DFT results

| formula | space group | system | theory | remark | result | experiment |
|---|---|---|---|---|---|---|
| ordered Sc0.75Ga0.25N | #139 | in the Sc3InN4 lattice | r²SCANh | - | calculated minimum direct band gap 1.675 eV | - |
| 2H-SiC | #186 | +3.6% [11-20]/[1-100] shear strain | DSH | - | calculated minimum direct band gap 5.148 eV | unstrained SiC (3C, F-43m): smallest direct gap = 6.0 eV (298 K) |
| MgCd2Zn2O5 | R3m | +1% biaxial strain in the (10-10) plane | r2SCAN | - | calculated minimum direct band gap 0.659 eV | - |
| Cu2CdGeS2Se2 | #42 | under biaxial strain of -3.6% in the (001) plane, other dimensions fixed | CAM-B3LYP | - | calculated minimum direct band gap 4.143 eV; strain-induced change in total energy 28.98 meV/atom; half-trace of the in-plane stress tensor (compression negative) -6.377 GPa | - |
| ordered AlP0.25As0.5Sb0.25 | #25 | - | HISS+SOC | - | calculated minimum direct band gap 1.631 eV | - |
| ordered Cd0.2Zn0.8S0.2Se0.8 | #44 | - | HSE06 | - | calculated minimum direct band gap 2.316 eV | - |
| Sc5GaN6 | #10 | - | WC | - | calculated minimum direct band gap 0.249 eV | - |
| MgSnAsP | #24 | - | r2SCAN | - | calculated minimum direct band gap 1.369 eV | - |
| Al2SSe2 | #8 | in the Ga2SSe2 lattice | r2SCAN | - | calculated minimum direct band gap 1.812 eV | - |
| SnPt2S4Se2 | #156 | [1-100] axis strained uniaxially by -3% | MVS | - | calculated minimum direct band gap 1.368 eV | - |
| Mg2Pb2SnS5 | #160 | external pressure of 1 GPa | r2SCAN | - | calculated minimum direct band gap 1.078 eV | - |
| Na2GaI3 | #71 | - | PBEsol0 | - | calculated minimum direct band gap 3.909 eV | - |
| SrGaTaSe5 | #15 | - | r²SCAN+D3(BJ) | doubtful: the gap is so narrow that the bands may be crossed or inverted | calculated minimum direct band gap 0.045 eV | - |
| InGa2P3 | I-4m2 | at 4 GPa | TASK | - | calculated minimum direct band gap 2.358 eV | - |
| Hf2SnS2Se4 | P3m1 | +2% uniaxial strain along [11-20] | HSE06+D3(BJ) | - | calculated minimum direct band gap 1.980 eV; strain-induced change in total energy 3.512 meV/atom; applied uniaxial stress (σ > 0 for tension) 2.394 GPa | - |
| Rb2NaInI4 | P2/m | +1.5% biaxial strain in the (100) plane, other dimensions held | HSE06 | - | calculated minimum direct band gap 3.640 eV | - |
| Bi3AsSe6 | R3m | - | GW (G0W0@HSE06) | - | calculated minimum direct band gap 0.427 eV | - |
| Zn6S2TeSe3 | #1 | [001] axis strained uniaxially by +0.75% | HSE06 | - | calculated minimum direct band gap 2.425 eV | - |
| AgGaSnSe4 | I-4 | - | r²SCAN+D3(BJ) | - | calculated minimum direct band gap 1.351 eV | - |
| GaAl2N3 | #119 | [100] axis strained uniaxially by +2.4% | HSE06 | - | calculated minimum direct band gap 4.431 eV | GaAl2N3 (alloy, P63mc): band gap = 4.87 eV (film, optical transmittance and reflectance) |
| MgS | #186 | - | r2SCAN | - | calculated minimum direct band gap 4.157 eV | - |
| HfMo2O8 | #164 | (0001) biaxial strain, ε = -1.2% | r²SCAN+D3(BJ) | - | calculated minimum direct band gap 3.836 eV | - |
| ZnS | #180 | - | HSE06+D3(BJ) | - | calculated minimum direct band gap 3.118 eV | ZnS (zincblende, F-43m): band gap = 3.7 eV (300 K) |
| Pb3ZnSe3Te | #160 | in the Pb3CdSe3Te lattice | r²SCAN+rVV10 | - | calculated minimum direct band gap 0.750 eV | - |
| ordered In0.5Al0.5N | #156 | external pressure of 2 GPa | HSE06 | - | calculated minimum direct band gap 2.136 eV | In0.5Al0.5N (alloy, wurtzite, P63mc): optical gap = 2.56 eV (film, sputtered on sapphire, degenerate n-type 10^20-10^21 cm-3, Burstein-Moss shifted) |
| Sn2AlNbO6 | #25 | - | r2SCAN | - | calculated minimum direct band gap 1.368 eV | - |
| ordered Hg0.25Zn0.75S0.25Se0.75 | #8 | - | r²SCAN50+SOC | - | calculated minimum direct band gap 4.027 eV | - |
| GaAl2As3 | #119 | [001] axis strained uniaxially by -1% | PBE0 | doubtful: the k-mesh, or the interpolation on it, may be too coarse | calculated minimum direct band gap 2.633 eV | - |
| wurtzite BeO | - | under biaxial strain of +1.5% in the (11-20) plane, other dimensions fixed | PBE0 | - | calculated minimum direct band gap 9.933 eV | unstrained BeO (P63mc): band gap = 10.4 eV |
| ScZnAlO4 | R3m | - | HSE12s | - | calculated minimum direct band gap 5.523 eV | - |
| B6P2AsSb3 | P3m1 | - | HISS | - | calculated minimum direct band gap 1.589 eV; harmonic mean of the directional hole effective masses 0.289 m_0 | - |
| AlN | #216 | - | r²SCAN+rVV10 | - | calculated minimum direct band gap 4.834 eV | AlN (F-43m): smallest direct gap = 5.93 eV (film, spectroscopic ellipsometry) |